- tetragonal Zr<sub>8</sub>CoNiGa<sub>2</sub> in #89: MACE-MPA-0 (machine-learned potential) volume 19.5 A^3/atom
- Ta4RhAl in I422: PBEsol volume 16.7 A^3/atom
- Co2Ag3Cu3 in Amm2: r2SCAN volume 13.7 A^3/atom
- orthorhombic GeSe<sub>2</sub> in #43, +2.4% biaxial strain in the (100) plane: PBEsol volume 29.7 A^3/atom
- monoclinic Ti<sub>2</sub>CoAl<sub>4</sub> in #8: r2SCAN volume 14.8 A^3/atom
- orthorhombic Ru<sub>6</sub>Sn<sub>5</sub>P in #71: HSE06 volume 15.7 A^3/atom
- monoclinic Ni<sub>3</sub>AgSn<sub>2</sub>Sb in #8: WC volume 17.1 A^3/atom
- orthorhombic BaIr<sub>2</sub>Ga<sub>5</sub> in #71: MACE-MPA-0 (machine-learned potential) volume 21.0 A^3/atom
- tetragonal VN in #109: PBEsol volume 8.3 A^3/atom; vs experiment: VN (Fm-3m): volume = 8.82 Å³/atom (293 K, diffraction)
- orthorhombic VGeO<sub>4</sub> in #65: PET-OMat-S (machine-learned potential) volume 10.0 A^3/atom
- GaAl3SbAs3 in P3m1: PBEsol volume 24.4 A^3/atom
- orthorhombic ZrSe<sub>5</sub> in #63: rev-vdW-DF2 volume 26.2 A^3/atom
- Ti5C6 in Cmmm: PBEsol volume 9.6 A^3/atom
- tetragonal TaNi<sub>2</sub>Al<sub>2</sub>Ge in #139: HSE06 volume 13.3 A^3/atom
- rhombohedral FeBiO in #166: SevenNet-0 (machine-learned potential) volume 17.4 A^3/atom
- InGaPAs in Pmm2, +1.6% biaxial strain in the (001) plane: PBEsol volume 24.3 A^3/atom